Simulation summary

Compound  Symmetry  System  Theory  Remark  Result  measured
ordered W₀.₅Mo₀.₅Se₁.₅Te₀.₅  P3m1, trigonal  neutral Se vacancy (V(Se)) (site 2 of 3), supercell of 24 atoms  HSE06@PBE  -  calculated maximum gap around the Fermi energy 0.843 eV; calculated energy gap between occupied and unoccupied states 0.843 eV  -
alpha-cristobalite-like carbon dioxide (001) surface  -  16.9 Å thick film  DFT (LDA)  -  CBM depth below vacuum 3.94 eV  -
CaMg₂Sb₂ (calcium magnesium antimonide)  P3̄m1, trigonal  (101̄1) slab, 17.7 Å thick film  rSCAN  doubtful: it includes the strain energy of another functional's geometry  surface energy σ 0.80 J m⁻²  -
alpha-germanium monotelluride  -  -  DFT (PBE)  -  calculated band-gap energy 0.38 eV  band gap 0.6 eV (distorted rock salt)
InGa3Sb4  P-43m  neutral Li interstitial, 32-atom cell, from the pure elements  DFT (PBE)  doubtful  formation enthalpy -0.54 eV  -
Ru2Ni  P-3m1  (11-20) surface, 5.3 Å film  DFT (PBE)  doubtful: it includes the strain energy of another functional's geometry  surface energy σ 2.55 J m⁻²  -
Mn₂Cu₃ intermetallic  C2/m, monoclinic  (100) slab, 3.7 Å thick film  DFT (PBEsol)  -  electronic DOS in a window of about ±0.2 eV centered on the Fermi energy 0.690 states/eV per atom; near-EF spin polarization -54.74 %; largest atomic spin magnetic moment 3.760 Bohr magnetons  -
Sr₂LaTaAs₄ (strontium lanthanum tantalum arsenide)  C2/m, monoclinic  (100) slab, 21.4 Å thick film  DFT (PBE)  doubtful  electronic DOS in a window of about ±0.2 eV centered on the Fermi energy 0.297 states/eV per atom  -
InAl6P7  Cm  neutral P vacancy (site 5 of 7), 42-atom cell  DFT (PBE)  doubtful  total spin moment ms of the cell 1 Bohr magnetons  -
bismuth antimonide (BiSb)  R3m, rhombohedral  (112̄0) slab, 6.6 Å thick film  DFT (LDA)  -  IP 4.69 eV  -
TaWN2  Pmn21  (100) surface, 6.1 Å film  DFT (PBEsol)  -  surface energy σ 1.18 J m⁻²  -
ordered Zn₁.₅Cd₀.₅SnO₄  Pm, monoclinic  -  DFT (PBEsol)  -  volume per atom 12.0 Å³/atom  -
wurtzite zinc(II) sulfide (101̄0) surface  -  13.3 Å thick film  DFT (PBEsol)  -  IP 6.04 eV  ZnS (phase not stated): ionisation energy 7.5 eV (photothreshold)
Ta₂WMo₂ intermetallic  Fmmm, orthorhombic  -  EAM (force field)  -  G_VRH 100.3 GPa; E_VRH 264.7 GPa  -
Ru5Si3  Pbam  (100) surface, 7.8 Å film  DFT (LDA)  -  work function 4.74 eV  -
CaF2-type PtGa₂  -  -  DFT (PBEsol)  -  lattice parameter a 5.917 Å; density ρ 10.72 g cm⁻³; average nearest-neighbor distance 2.562 Å; average nearest-neighbor distance around Ga (CN = 4) 2.562 Å  a = 5.923 Å (cubic)
PtCuAl₄ intermetallic  I422, tetragonal  -  PET-OMAD-S (machine-learned potential)  -  volume per atom 15.2 Å³/atom  -
Ga2TeSe  P3m1  sheet, 4 layers  revPBE+D3(BJ)  -  CBM depth below vacuum 3.65 eV  -
AgCrZrSe₄ (silver chromium zirconium selenide)  P2/m, monoclinic  substitutional Mg impurity at the Cr site (Mg(Cr)), substituted fraction x = 1/4  DFT (r2SCAN)  doubtful: the moment doesn't fit the electron count, so bands are partly filled on this k-mesh  calculated maximum gap around the Fermi energy 0.457 eV; calculated energy gap between occupied and unoccupied states 0.000 eV  -
Al2B3N5  C2  (100) surface, 6.3 Å film  HSE06@PBE  -  IP 6.62 eV  -
NaIn₂ intermetallic  P6/mmm, hexagonal  (101̄1) slab, 11.1 Å thick film  DFT (PBE)  -  work function 3.31 eV  -
ordered Ge₁.₅Si₁.₅N₄  P6̄, hexagonal  neutral Ge vacancy (V(Ge)), supercell of 28 atoms  DFT (PBEsol)  -  calculated maximum gap around the Fermi energy 2.461 eV; calculated energy gap between occupied and unoccupied states 0.000 eV  -
AgCuPdSn intermetallic  Pmn2₁, orthorhombic  -  PET-MAD-S 1.6 (machine-learned potential)  -  volume per atom 16.2 Å³/atom  -
ordered AlP₀.₅As₀.₅ (112̄0) surface  P3m1, trigonal  9.9 Å thick film  DFT (PBE)  -  average nearest-neighbor distance 2.383 Å; distance between the top and bottom atomic planes of the slab 8.516 Å; shortest interatomic contact 2.317 Å  -